DFT results

At the optB88-vdW level, LaCuGe2Si in I4mm shows a V/N of 19.6 Å^3/atom. At the OFR2 level, WB2 in Cmmm shows a V/N of 8.8 Å^3/atom. Measurements on WB2 (P6/mmm) find a volume of 8.03 Å³/atom (diffraction). According to r2SCAN-L, Ni2HfAs2 in P-3m1 has a V/N of 16.0 Å^3/atom. At the HSE12 level, Mg2CdO3 in P-3m1 (under 2 GPa) shows a calculated E_gap of 4.23 eV. At the PET-OMat-S (machine-learned potential) level, TaMn4Ru in F-43m shows a ΔEf of -0.15 eV atom⁻¹. According to DFT (PBEsol), SnCGeSi5 in Pmm2 has a Vickers hardness HV from an empirical formula of 7.859 GPa, a vL (polycrystal) of 6.488 km s⁻¹, a polycrystalline transverse sound velocity of 3.713 km s⁻¹ and a Debye characteristic temperature from elastic data of 461.1 K. According to r2SCAN+D3(BJ), Mg2CaI6 in C2/m has a min. optical phonon freq. at Γ (imag. as negative) of 36.52 cm⁻¹. According to HSEsol, NbVFe in Imma has a min. optical phonon freq. at Γ (imag. as negative) of 84.37 cm⁻¹. At the HISS level, BaMg2Zn2 in I4/mmm shows a N(E) within ~0.2 eV of EF of 0.616 states/eV per atom. According to DFT (PBEsol), Pd5In2Cu in I4/mmm has a C44 of 84.21 GPa, a Voigt-Reuss-Hill Poisson ratio ν_VRH of 0.345, a vL (polycrystal) of 4.681 km s⁻¹, a polycrystalline transverse sound velocity of 2.279 km s⁻¹ and a Debye characteristic temperature from elastic data of 306.9 K. At the r2SCAN meta-GGA level, Cr2Mn3Al in P4/mmm (under 20 GPa) shows a N(E) within ~0.2 eV of EF of 0.485 states/eV per atom. At the r2SCAN meta-GGA level, CsKAuSb in Ama2 shows a maximum phonon frequency at Γ (simulation cell) of 173.8 cm⁻¹.